Formula	Symmetry	System	Theory	Remark	Result	experiment
orthorhombic Cd2CaS3	Cmmm	-	PBEsol	-	density of states within about 0.2 eV of the Fermi level 0.180 states/eV per atom	-
Co	Fm-3m	-	LDA	-	mean Fermi velocity 3.717 10⁵ m/s; spin polarisation near the Fermi level -72.29 %; shear modulus (Hill average) 127.9 GPa; Young's modulus (Hill average) 331.4 GPa; elastic constant C11 372.3 GPa; elastic constant C12 218.9 GPa	Young's modulus 199.7 GPa (β (fcc), 298 K), C11 225 GPa (298 K), C12 160 GPa (298 K); Co (P63/mmc): shear modulus 76.532 GPa
GeSb2Se2Te2	-	2D sheet	HSE06@PBE	-	theoretical smallest direct gap 1.233 eV	-
Ga2AlN3	P3m1	-1% biaxial strain in the (0001) plane	HSE06@PBE	-	theoretical band gap 3.7 eV	Ga2AlN3 (alloy, P63mc): band gap 4.09 eV (film, photoluminescence peak)
AgCu2Sn	Fm-3m	-	PET-MAD-S 1.6 (machine-learned potential)	without LO-TO splitting	top optical phonon 154 cm⁻¹	-
orthorhombic Mo2W2TiHf	Imm2	(001) in-plane biaxial strain of -1%	SevenNet-l3i5 (machine-learned potential)	-	energy relative to the unstrained cell 2.228 meV/atom; mean in-plane stress, positive in tension -1.994 GPa	-
AlTa3C2 MAX phase	-	-	PBE	-	lattice constant a 3.101 Å; lattice constant c 19.28 Å; density 12.28 g/cm³; mean distance to the nearest neighbour 2.310 Å	a = 3.09, c = 19.135 Å (293 K, diffraction), density 12.2 g/cm³ (theoretical density from lattice parameters)
rutile TiO2	P42/mnm	-1.5% biaxial strain in the (100) plane	PET-MAD-S 1.6 (machine-learned potential)	-	energy relative to the unstrained cell 4.641 meV/atom; mean in-plane stress, positive in tension -4.667 GPa	-
trigonal Hg3CdS2Se2	P3m1	8 GPa	PBE	-	lattice constant a 4.140 Å; lattice constant c 13.54 Å; density 7.733 g/cm³; mean distance to the nearest neighbour 2.521 Å; mean distance from the Hg site to its 4 nearest neighbours 2.539 Å	-
monoclinic Pb6OTe5	C2/m	(001) in-plane biaxial strain of +2.4%	PBE	-	theoretical band gap 0.5 eV	-
monoclinic Bi4SbO4I	C2/m	-	SevenNet-0 (machine-learned potential)	without LO-TO splitting	top optical phonon 360 cm⁻¹	-
trigonal Hf2WZrN4	P-3m1	-	PET-OMat-S (machine-learned potential)	-	volume 12 Å³ per atom	-
Sb2Se2Te	R-3m	-	LDA	-	volume 27 Å³ per atom	Sb2Se2Te (R3m): volume 28.79 Å³/atom (diffraction)
trigonal VSiC2	P3m1	-	PBEsol	-	volume 11 Å³ per atom	-
triclinic In4SeS3	P1	-	HSE06@PBE	-	theoretical band gap 1.8 eV	-
orthorhombic Ni3Rb2S4	Fmmm	-	r2SCAN+rVV10	-	theoretical smallest direct gap 1.194 eV	-